First-principles data

At the PBEsol level, Mo2SiGe (space group Cmmm, #65) shows a lowest Γ-point phonon frequency excluding acoustic modes (imaginary reported as negative) of -146.4 1/cm.
According to HSE06, ScIn3AlN5 (space group R3m, #160) (+3% [1-100] uniaxial strain, lateral dimensions fixed) has a computed lowest direct bandgap of 1.345 eV, a strain-induced change in total energy of 9.703 meV per atom and a longitudinal stress in uniaxial tension (+) or compression (−) of 7.133 GPa.
According to PBEsol, PtPb2 (space group Fm-3m, #225) (at the lattice parameters of PtIn2) has a DOS within ~0.2 eV of E_F of 0.401 states/eV per atom and a Fermi-surface average of v_F of 9.275 10⁵ m/s.
At the r2SCAN level, OsGa3 (space group P42/mnm, #136) shows an a of 6.483 Å, a cell parameter along the c axis of 6.788 Å, a D_calc of 9.298 g/cc, an avg. NN distance r_NN of 2.454 Å, a minimum first-shell coordination distance d_min of Os of 2.433 Å and a longest Os–neighbour distance in the first coordination sphere of 2.953 Å.
At the SCAN level, NbRh (space group P4/mmm, #123) (+1.6% isotropic strain within the (100) plane) shows an atomic volume of 15.8 Å³/atom. In experiments on unstrained NbRh (P4/mmm), the volume is 15.38 Å³/atom (diffraction).
According to HSE06, MgHg3S2Te2 (space group R3m, #160) (-2% isotropic strain within the (0001) plane) has a strain-induced change in total energy of 6.378 meV per atom and an average in-plane normal stress (+ tensile, − compressive) of -1.725 GPa.
According to HSE06, trimagnesium dinitride (space group P63/mmc, #194) (-1.5% isotropic strain within the (0001) plane) (remark: without LO-TO splitting) has a highest Γ-point phonon frequency of 685 1/cm.
At the HSE06 level, SrAgZn2Sn (space group Imm2, #44) shows an E_form of -0.27 eV atom⁻¹.
According to r2SCAN, BaTaNO2 (space group P4mm) has a largest normal-mode wavenumber at the simulation cell's Brillouin-zone center of 922.8 1/cm.
According to r2SCAN, LaAg2SnGe (space group I4mm, #107) has an a of 4.454 Å, a cell parameter along the c axis of 11.49 Å, a D_calc of 7.957 g/cc and an avg. NN distance r_NN of 2.793 Å.
According to HSE06, PtPd2Au (space group P4/mmm, #123) (at the lattice parameters of PtPd2Cu) has a computed energy gap of 0.00 eV.
At the r²SCAN-L level, NbV2In3 (space group C2/m, #12) shows a DOS within ~0.2 eV of E_F of 0.840 states/eV per atom.
According to PBEsol, Zn3CdP8 (space group P1, #1) has an average electronic part of the relative permittivity of 10.26 and a long-wavelength index of refraction (isotropic average) of 3.204.
At the r2SCAN level, Sr2AgSn3 (space group Cm, #8) shows a DOS within ~0.2 eV of E_F of 0.452 states/eV per atom, an orientationally averaged unscreened plasma frequency of 3.068 eV and an orientation-averaged ρλ product of 25.95 10⁻¹⁶ Ω m².
At the vdW-DF-C09 level, PbGe2Si5 (space group I-42m, #121) shows an E_form of 0.16 eV atom⁻¹.
At the OFR2 level, Pt4AgTiCu4 (space group Pmmm, #47) (P = 20 GPa) shows a DOS within ~0.2 eV of E_F of 0.472 states/eV per atom.
At the RS-DDH level, CsRbLi2Hg2S4 (space group Cmm2, #35) shows a computed lowest direct bandgap of 4.484 eV.
According to PBEsol, GaZn5 (space group P-3m1, #164) (at the lattice parameters of GaAl5) has an avg. NN distance r_NN of 2.792 Å and a mean Zn-site bond distance (CN = 12) of 2.838 Å.
At the LDA level, Ag3AlB8 (space group P6/mmm) shows an E_form of 0.36 eV atom⁻¹.
At the PET-OMat-S (machine-learned potential) level, Rh4NiIrAl6 (space group I4/mmm, #139) (remark: without LO-TO splitting) shows a highest Γ-point phonon frequency of 366 1/cm.
At the PBEsol level, Ti2RhPt (space group P4/mmm, #123) shows a DOS within ~0.4 eV of E_F of 1.056 states/eV per atom and a largest normal-mode wavenumber at the simulation cell's Brillouin-zone center of 288.0 1/cm.
According to SevenNet-0 (machine-learned potential), SrCo2Ga2 (space group I4/mmm, #139) has an incompressibility of 75 GPa.
According to r²SCAN+D3(BJ)-ATM, ZrAgAl (space group I4mm, #107) has an in-plane ρ_0 × λ (⊥ c) of 14.54 10⁻¹⁶ Ω m² and a c-axis resistivity scaling figure of merit (ρ_0λ) of 19.96 10⁻¹⁶ Ω m².
According to RPA@r²SCAN, Ir2ZnGa (space group P4/mmm, #123) has an E_form of -0.39 eV atom⁻¹.
At the PBEsol level, Na2HgSiSeTe3 (space group Cm, #8) shows a Voigt–Reuss–Hill shear modulus of 7.85 GPa, a VRH Young's modulus of 21.13 GPa, a largest normal-mode wavenumber at the simulation cell's Brillouin-zone center of 407.5 1/cm, a Poisson's ratio ν_H in the Hill approximation of 0.345, a longitudinal sound velocity v_l (polycrystalline) of 2.551 km s⁻¹ and a transverse elastic wave velocity in the polycrystal of 1.240 km s⁻¹.
According to PET-OMAD-S+D3(BJ) (machine-learned potential), Sb2S2Te (space group R-3m) (+0.75% biaxial strain in the (0001) plane) has an atomic volume of 24.8 Å³/atom.
At the PET-OMat-S (machine-learned potential) level, Zr4SiC2S (space group P-6m2, #187) shows an atomic volume of 15.9 Å³/atom.
At the LDA level, LuZn2In (space group Fm-3m, #225) shows a lowest Γ-point phonon frequency excluding acoustic modes (imaginary reported as negative) of 118.6 1/cm.
At the v2-sregTM level, Cs3Ag3P2 (space group R-3m, #166) (remark: doubtful) shows a CBM effective mass of 0.35 m₀.
At the r2SCAN level, Ba2Ag2SeTeF2 (space group P4mm, #99) (ε_biax = +3% in the (100) plane, all other strains zero) shows a strain-induced change in total energy of 14.00 meV per atom and an average in-plane normal stress (+ tensile, − compressive) of 2.930 GPa.
According to r2SCAN, AuIn3As2Te2 (space group P-4m2, #115) (P = 6 GPa) has an a of 4.288 Å, a cell parameter along the c axis of 12.28 Å, a D_calc of 6.961 g/cc, an avg. NN distance r_NN of 2.606 Å, a minimum first-shell coordination distance d_min of In of 2.580 Å and a longest In–neighbour distance in the first coordination sphere of 2.741 Å.
At the PBEsol level, Ti4In2CO (space group P-3m1, #164) shows a C33 of 247.0 GPa, a C44 of 94.06 GPa, a Poisson's ratio ν_H in the Hill approximation of 0.245, a longitudinal sound velocity v_l (polycrystalline) of 6.301 km s⁻¹, a transverse elastic wave velocity in the polycrystal of 3.660 km s⁻¹ and a θ_D from the mean sound velocity of 497.6 K.